CaScAlSiO6 (P21/c)
functional: DFT (r2SCAN)
incompressibility: 117 GPa

CuSr2O4 (#139)
functional: DFT (r2SCAN)
incompressibility: 121 GPa

β-platinum dioxide (#58)
functional: DFT (r2SCAN)
incompressibility: 237 GPa
measured: PtO2 (Pa-3): bulk modulus = 314 GPa

InBa2O3Cl (#129)
functional: DFT (r2SCAN)
incompressibility: 72 GPa

BeCdGe2As4 (I-4)
functional: DFT (r2SCAN)
incompressibility: 68 GPa

Ir3B2 (Fdd2)
functional: DFT (r2SCAN)
incompressibility: 296 GPa

InGd3N (#221)
functional: DFT (r2SCAN)
incompressibility: 86 GPa

ZrNi6Si6 (P6/mmm)
functional: DFT (r2SCAN)
incompressibility: 195 GPa

Y3AgN (Imma)
functional: DFT (r2SCAN)
incompressibility: 90 GPa

Ti8Tl4CN3 (P-3m1)
functional: DFT (r2SCAN)
incompressibility: 140 GPa

PrZrN2 (R-3m)
functional: DFT (r2SCAN)
incompressibility: 198 GPa

La5B2O2N4 (#12)
functional: DFT-PBEsol
incompressibility: 140 GPa

Cu3Zr4 (#139)
functional: DFT (r2SCAN)
incompressibility: 119 GPa

VZrCl6 (#163)
functional: r2SCAN+D3
incompressibility: 17 GPa

GaCo4Fe7 (#123)
functional: DFT (r2SCAN)
incompressibility: 190 GPa

Ir2PdF9 (#150)
functional: DFT (r2SCAN)
incompressibility: 37 GPa